{"formula": "Sm6WO12", "sg": "R-3", "xc": "r2SCAN meta-GGA", "average volume per atom [Å3/atom]": 14.5}
{"formula": "Sr4Cu2Al3", "sg": "C2/m", "xc": "r2SCAN meta-GGA", "average volume per atom [Å3/atom]": 28.2}
{"formula": "Ca3RhPd2", "sg": "Cmmm", "xc": "r2SCAN meta-GGA", "average volume per atom [Å3/atom]": 20.8}
{"formula": "VNbAcO6", "sg": "No. 5", "xc": "r2SCAN+U", "average volume per atom [Å3/atom]": 14.0}
{"formula": "CsTlCeF6", "sg": "P312", "xc": "r2SCAN meta-GGA", "average volume per atom [Å3/atom]": 25.0}
{"formula": "Ba2Sn2Bi2As", "sg": "C2/m", "xc": "r2SCAN+rVV10", "average volume per atom [Å3/atom]": 34.4}
{"formula": "RbIrWO6", "sg": "Imma", "xc": "r2SCAN meta-GGA", "average volume per atom [Å3/atom]": 14.7}
{"formula": "Al3HoCl12", "sg": "No. 151", "xc": "r2SCAN+rVV10", "average volume per atom [Å3/atom]": 29.4}
{"formula": "CuNd2CsS4", "sg": "No. 63", "xc": "r2SCAN+rVV10", "average volume per atom [Å3/atom]": 25.7}
{"formula": "Sn3Pd5Ca", "sg": "No. 63", "xc": "r2SCAN meta-GGA", "average volume per atom [Å3/atom]": 20.8}
{"formula": "RhZr4C2", "sg": "No. 63", "xc": "r2SCAN meta-GGA", "average volume per atom [Å3/atom]": 16.2}
{"formula": "Hf4Ni2SbP", "sg": "Pm", "xc": "r2SCAN meta-GGA", "average volume per atom [Å3/atom]": 17.6}
{"formula": "Y4GeTe2S", "sg": "P2/m", "xc": "r2SCAN+rVV10", "average volume per atom [Å3/atom]": 26.1}
{"formula": "AlAuHf", "sg": "No. 187", "xc": "r2SCAN meta-GGA", "average volume per atom [Å3/atom]": 18.0}
{"formula": "Rh6YbAs4", "sg": "No. 187", "measured": "volume = 15.35 Å³/atom (diffraction)", "xc": "r2SCAN meta-GGA", "average volume per atom [Å3/atom]": 15.5}
{"formula": "MnZrSe3", "sg": "P21/m", "xc": "r2SCAN+rVV10", "average volume per atom [Å3/atom]": 23.3}